Computed values

With HSE06, we obtain for iridium substituting for cobalt in Co2FeAl [Fm-3m] (substitution level 1/16) a substitution energy of -1.24 eV.
With HSE06, we obtain for a (1 0 0)-oriented SrPt2CuGa surface [I-4m2] (6.3-Å-thick slab) (remark: doubtful: it includes the strain energy of another functional's geometry) a surface energy of 1.01 J/m2.
With HSE06, we obtain for Ru3PtPd2Si3 [Pm] a density of states within about 0.4 eV of the Fermi energy of 0.448 states/eV per atom.
Calculations on Ca2CoMoO6 [I4/m] with r²SCAN yield a 589 nm reflectivity of 16.48 %, a refractive index n (λ = 589 nm) of 2.177, an absorption index k at 589 nm of 0.577, a refractive index n (λ = 193 nm) of 1.675 and an absorption index k at 193 nm of 0.957.
Calculations on gold substituting for mercury (site 3 of 3) in Hg3Zn3SeTe5 [Pm] (substitution level 1/6) with r²SCAN+D3(BJ)-ATM (remark: doubtful: the moment doesn't fit the electron count, so bands are partly filled on this k-mesh) yield a total spin moment per cell of 0.523 μB and a maximum site-projected spin moment of 0.072 μB.
With r²SCAN, we obtain for sulfur substituting for oxygen (site 3 of 3) in indium disilicate [C2/m] (substitution level 1/28) an a of 6.678 Å, a unit cell dimension b of 8.760 Å, a unit-cell parameter c of 4.742 Å, a mean separation between the doped site and its nearest neighbour (NN) of 2.071 Å and a volume change per atom of 2.505 %.
With PBEsol, we obtain for V4AgS8 [I-4m2] a bulk modulus B0 of 86 GPa.
Calculations on magnesium tetraboride [Pnma] with r²SCAN yield an a of 5.487 Å, a unit cell dimension b of 4.379 Å, a unit-cell parameter c of 7.384 Å, a density of 2.529 g cm⁻³, a nearest-neighbor distance averaged over all atoms of 1.834 Å and an average distance between Mg and its 11 nearest neighbours of 2.564 Å. Measurements on it find a = 5.464, b = 4.428, c = 7.472 Å (diffraction, on the paper's own axes) and a density of 2.495 g/cm³ (pycnometry).
Calculations on neutral antisite scandium on the antimony sublattice in ordered Sc5Sb1.5As1.5 [P-62m] (32-atom cell, chemical potentials of the pure elements) with r²SCAN yield a formation energy of 3.74 eV.
Calculations on a (1 1 0)-oriented FeCo5 surface [P4/mmm] (10.4-Å-thick slab) with HSE06 yield a net magnetic moment μ of 2.09 Bohr magnetons per atom.
With PBEsol, we obtain for MgIrP [Pnma] a θD from the mean sound velocity of 349.5 K.
With optPBE-vdW, we obtain for a (1 1 0)-oriented LaBi2Sb2 surface [Cmcm] (8.8-Å-thick slab) a workfunction of 3.82 eV.